Calculated properties

PBEsol gives the Lu2PBi(11-20) surface (R-3m) (6.0 Å thick film) a calculated band gap of 0.00 eV.

Experimentally, bulk MgSe (zinc blende, F-43m) has a band gap of 4.05 eV (300 K). LAK gives the NaCl-type MgSe(110) surface (7.8 Å thick film) a calculated band gap of 1.95 eV.

r²SCAN+SOC predicts that SrPtZnGa (R3m) has a calculated band gap of 0.00 eV.

In experiments on bulk Ta2O5 (phase not stated), the band gap is 4.0 eV (approximate). HSE06@PBE gives the Ta2O5(010) surface (Cmmm) (13.1 Å thick film) a calculated band gap of 2.79 eV.

LDA gives MgSn3Se4 (Pm-3m) a calculated band gap of 0.00 eV.

PBE+D3(BJ) gives alpha-TiNI (Pmmn) a calculated band gap of 0.00 eV.

PBEsol gives the Mg2CdO3(10-10) surface (P-3m1) (5.4 Å thick film) a calculated band gap of 0.20 eV.

In the lab, La2O3 (P-3m1) shows a band gap of 5.4 eV (single crystal, optical absorption edge). PBEsol0 gives hexagonal La2O3 (P-3m1) a calculated band gap of 6.02 eV.